A15 V3Au, biaxial ε∥ = -2.4%, (001) plane by HSE06 => calculated band gap 0.0 eV; vs measured: unstrained V3Au (A15, Pm-3n): band gap = 0 eV (a metal, no gap)
Zr3TiS8 (R-3m) by optB88-vdW => calculated band gap 0.4 eV
Sr2ScNbO6 (C2/m), +2.4% shear strain between [001] and [010] by r²SCAN => calculated band gap 3.5 eV
Ti4Pt (R-3m) by LDA => calculated band gap 0.0 eV
Sn4Ge7Si (P3m1) by SOGGA => calculated band gap 0.0 eV
Pb3STe2 (I4/mmm) by GW (G0W0 from r²SCAN) => calculated band gap 0.7 eV
Cr2AlB (P63/mmc), uniaxial strain ∥ [11-20]: -0.8% by HSE06 => calculated band gap 0.0 eV
Nb2W (P-3m1) by HISS => calculated band gap 0.0 eV
Ga2Te5 (Cmc21) by revPBE0 => calculated band gap 1.9 eV; vs measured: Ga2Te5 (I4/m): smallest direct gap = 1.36 eV (film, optical absorption corrected for scattering)
Sc2YAlN4 (P3m1) by DD-PBE0 => calculated band gap 2.9 eV
Fe2Al3Ga (C2), under biaxial strain of +1% in the (001) plane, other dimensions fixed by HSE06 => calculated band gap 0.7 eV
HfTaCd (P4/nmm) by HSE12 => calculated band gap 0.0 eV